B2 RuAl in Pm-3m, #221
functional: r²SCAN+rVV10
average volume per atom: 13.2 Å³ per atom
lab value: volume = 13.39 Å³/atom (diffraction)

TlTi<sub>5</sub>O<sub>4</sub>Te<sub>2</sub> in P4/mmm, #123
functional: r²SCAN
modulus of rigidity (G): 24 GPa
elastic modulus (E): 66 GPa

GdCuGe<sub>24</sub>Si<sub>32</sub>P<sub>5</sub>H in P1, #1, element: Gd
functional: a learned potential, harmonic, on a structure that the potential relaxed and DFT didn't
MLIP-predicted lowest ω<sub>opt</sub>(Γ) (< 0 if imaginary): 51 cm⁻¹
highest Γ-point phonon frequency without LO-TO splitting (machine-learning potential): 1994 cm⁻¹
minimum phonon frequency over cell-doubling q-points with a machine-learned interatomic potential (negative values denote imaginary frequencies): 43 cm⁻¹
wavenumber of the largest imaginary mode from a machine-learned force field (written as negative, 0 if absent): 0 cm⁻¹
MLIP maximum phonon frequency: 1995 cm⁻¹
first moment of the normalised phonon DOS from a machine-learned potential: 287 cm⁻¹

KNa<sub>2</sub>AuO<sub>2</sub> in Ibam, #72, (110) surface plane
functional: r²SCAN
surface energy per unit area: 0.54 J/m²

HgUO<sub>4</sub> in P2<sub>1</sub>/c, #14
functional: r²SCAN
computed E<sub>g</sub>^dir: 2.26 eV

LiTi5O4 in P63/mmc
functional: r²SCAN+rVV10
bulk modulus B<sub>0</sub>: 179 GPa

PbY<sub>2</sub>O<sub>2</sub> in I4/mmm, #139, (105) surface plane
functional: r²SCAN
surface energy per unit area: 1.00 J/m²

HfTiNb<sub>2</sub>C<sub>4</sub> in I-4m2, #119, (001) surface plane
functional: RPA, on RPBE's structures
adsorption energy of CO in the random phase approximation: -0.63 eV

ZnTe in P4<sub>2</sub>/mnm, #136
functional: r²SCAN+rVV10
formation enthalpy: -0.47 eV/atom
lab value: ZnTe (F-43m): formation enthalpy = -30 kcal/mol (298 K)

LiSiB in Pnma, #62
functional: r²SCAN
D<sub>calc</sub>: 2.39 g/cm3
decomposition energy ΔE<sub>d</sub> (compound minus competing phases): 122 meV per atom
E<sub>coh</sub>: 4.24 eV/atom

ThCu<sub>2</sub>Si<sub>2</sub> in I4/mmm, #139, (116) surface plane
functional: r²SCAN
surface energy per unit area: 1.53 J/m²

Na<sub>2</sub>Li<sub>9</sub>Ti<sub>19</sub>WB<sub>48</sub> in P6/mmm, #191
functional: r²SCAN
average volume per atom: 10.1 Å³ per atom

Na<sub>2</sub>Ti<sub>4</sub>O<sub>9</sub> in P-1, #2
functional: r²SCAN+rVV10
modulus of rigidity (G): 46 GPa
elastic modulus (E): 120 GPa

NbPd<sub>2</sub> in Immm, #71
functional: r²SCAN
average volume per atom: 15.6 Å³ per atom

Ti(IO<sub>3</sub>)<sub>4</sub> in P-1, #2
functional: r²SCAN+rVV10
magnetization M: 0.00 μB per atom

1T-VCl2 in P-3m1
functional: r²SCAN+rVV10
D<sub>calc</sub>: 3.20 g/cm3
decomposition energy ΔE<sub>d</sub> (compound minus competing phases): -194 meV per atom
E<sub>coh</sub>: 4.27 eV/atom
lab value: density = 3.09 g/cm³ (293 K), cohesive energy = 3.98 eV per atom (heats of formation)